Q: What does r2SCAN+rVV10 give for cubic O8 Si1 Ti1 Zn4 (F-43m)?
A: The heat of formation is -2.3 eV per atom.

Task: estimate the SevenNet-0 (machine-learned potential) result for the (11-20) surface of InGaAl2P4 (P3m1) (3.9 Å film).
Answer: E_surf 0.5 J/m²

Task: estimate the PW91 result for a trigonal C1 Ge1 Si2(11-20) slab (P3m1) (8.7 Å thin film) (remark: doubtful).
Answer: density of states N(E) averaged over approximately E_F ± 0.2 eV 0.151 states/eV per atom

Task: estimate the PBEsol result for a neutral Si interstitial in Ge4Si (C2/m) (30-atom cell, Si-rich) (remark: doubtful: it includes the strain energy of another functional's geometry).
Answer: E_f 2.8 eV

Task: estimate the PBEsol result for cubic B6 Nd1 (Pm-3m).
Answer: spin polarisation of the electronic states near the Fermi level 92.30 % and highest spin moment of any atom 3.284 Bohr magnetons
When it is measured, the ordered moment is 1.74 μB (for Nd, roughly).

Q: What does PBE give for Cd substituting for Al (next to 1 N) in Al3N2P (P3m1) (8.33% Cd)?
A: The a is 3.294 Å, the c lattice constant is 8.669 Å, the mean nearest-neighbor distance d_NN of the dopant site is 2.187 Å and the relative change in mean atomic volume is 0.772 %.

Task: estimate the SevenNet-0 (machine-learned potential) result for monoclinic ordered Zr0.5Ti0.5O2 (P2/c).
Answer: mean atomic volume 13 Å³ per atom

Q: What does r2SCAN give for monoclinic Mo2 S4 Se2 V1 (Cm)?
A: The density of states N(E) averaged over approximately E_F ± 0.2 eV is 0.379 states/eV per atom.

Task: estimate the PBE+D3(BJ) result for a two-dimensional structure of monoclinic Hf1 Se2 Sn1 Te2 (Pm) (1-layer).
Answer: mean nearest-neighbour (NN) spacing 2.744 Å, thickness between the outermost atoms 3.421 Å, a 3.818 Å and lattice constant b 6.960 Å

Q: What does PBEsol0 give for rhombohedral Ba1 O6 Pb1 Ti2 (R3m)?
A: The theoretical E_gap is 4.6 eV.

Task: estimate the r2SCAN result for HfZrN2 (P-6m2) (remark: doubtful).
Answer: average v_F 4.749 10⁵ m/s

Q: What does MS2 give for tetragonal Bi1 Ga1 (P4/nmm)?
A: The theoretical E_gap is 0.0 eV.

Q: What does optB88-vdW give for the (001) surface of ZnSnO3 (C2/m) (12.0 Å film)?
A: The valence band maximum below the vacuum level is 7.8 eV.

Q: What does PBEsol give for BaCl2 (P-62m)?
A: The mean atomic volume is 28 Å³ per atom.
Experiment gives BaCl2 (Fm-3m) a volume of 32.95 Å³/atom (diffraction).

Task: estimate the vdW-DF-cx result for neutral oxygen in an interstitial position in rutile-type NiF2 (24-atom simulation cell).
Answer: total magnetic moment per cell 0.000 Bohr magnetons and highest spin moment of any atom 1.607 Bohr magnetons

Q: What does PBE+D3(BJ) give for a (010) slab of lautite (CuAsS) (5.6 Å thin film) (remark: doubtful: it includes the strain energy of another functional's geometry)?
A: The E_surf is 0.7 J/m².